crystal	symmetry	case	theory	result	measured
Al9O3N7	R3m	-	r²SCAN	bulk modulus K 211 GPa	-
MgGa2S4	Fd-3m	-	r²SCAN+rVV10	V/N 19.3 A^3/atom	MgGa2S4 (C2/c): volume = 20.81 Å³/atom (diffraction)
Li4PbTe3	R-3m	-	HSE	computed electronic band gap 2.36 eV	-
CaInSn	P63mc	(11-22) slab	r²SCAN	E_surf 0.59 J/m^2	-